Zr3TiO8 (I4/mmm, tetragonal), P = 6 GPa
functional: r2SCAN+rVV10
V/N: 10.3 Å³/atom

CrH2 (Fm-3m, cubic)
functional: PBEsol
remark: not the ground state
V/N: 5.5 Å³/atom

Ti3MoSi8 (C222)
functional: optB86b-vdW
V/N: 13.9 Å³/atom

InScO3 (R32, rhombohedral), uniaxial [11-20] strain of +0.8%
functional: PBEsol
V/N: 12.2 Å³/atom

VTiCN (P4/mmm, tetragonal), uniaxial [001] strain of +2%
functional: CHGNet 0.3.0 (machine-learned potential)
V/N: 9.5 Å³/atom

bcc Fe (Im-3m, cubic), initial structure: BCC
functional: MEAM (force field)
V/N: 11.7 Å³/atom
expt.: volume = 11.76 Å³/atom (298 K, diffraction)

Al6PAs5 (P3m1, trigonal)
functional: GFN1-xTB (tight binding)
V/N: 21.6 Å³/atom

TiSi2O6 (C222, orthorhombic), P = 12 GPa
functional: PBE
V/N: 14.4 Å³/atom

IrGe (Pnma, orthorhombic), under biaxial strain of +0.5% in the (001) plane
functional: TPSS
V/N: 15.7 Å³/atom
expt.: unstrained IrGe (Pnma): volume = 15.37 Å³/atom (diffraction)

Mn3NiN (P4/mmm), +1% uniaxial strain along [110]
functional: PBEsol
V/N: 10.2 Å³/atom
expt.: unstrained Mn3NiN (Pm-3m): volume = 11.74 Å³/atom (diffraction)

SnZrSr2O6 (P4/mcc, tetragonal)
functional: r2SCAN
V/N: 13.7 Å³/atom

HgPbSSe (P3m1, trigonal)
functional: LDA
V/N: 31.1 Å³/atom

GeHfCSn (P3m1, trigonal)
functional: PET-OMAD-S (machine-learned potential)
V/N: 19.2 Å³/atom

γ-P3N5
functional: PBEsol+D3(BJ)
V/N: 9.1 Å³/atom
expt.: volume = 9.25 Å³/atom (diffraction)

In3Sc2YN6 (C2/m, monoclinic), uniaxial [010] strain of +0.8%
functional: PBEsol
V/N: 12.5 Å³/atom

RuSi2 (Fm-3m, cubic)
functional: rSCAN
V/N: 14.9 Å³/atom

Ge3Si (P-4m2, tetragonal), under biaxial strain of -1% in the (100) plane
functional: r2SCAN
V/N: 21.7 Å³/atom

TiZrSr2O6 (Amm2, orthorhombic)
functional: PBEsol
V/N: 13.0 Å³/atom

In2AsSb (P-4m2, tetragonal)
functional: PBEsol
V/N: 24.6 Å³/atom

Al2Nb (Fm-3m, cubic)
functional: PBEsol
V/N: 20.0 Å³/atom

AlInP2 (P3m1, trigonal)
functional: PBEsol+D3(BJ)
V/N: 22.2 Å³/atom

Hg2SSe (R3m)
functional: PET-OMat-S (machine-learned potential)
V/N: 28.9 Å³/atom

ScLaCdO4 (I4mm, tetragonal)
functional: PBEsol
V/N: 14.2 Å³/atom

Sn8AuSb (C222, orthorhombic)
functional: PBE
V/N: 28.3 Å³/atom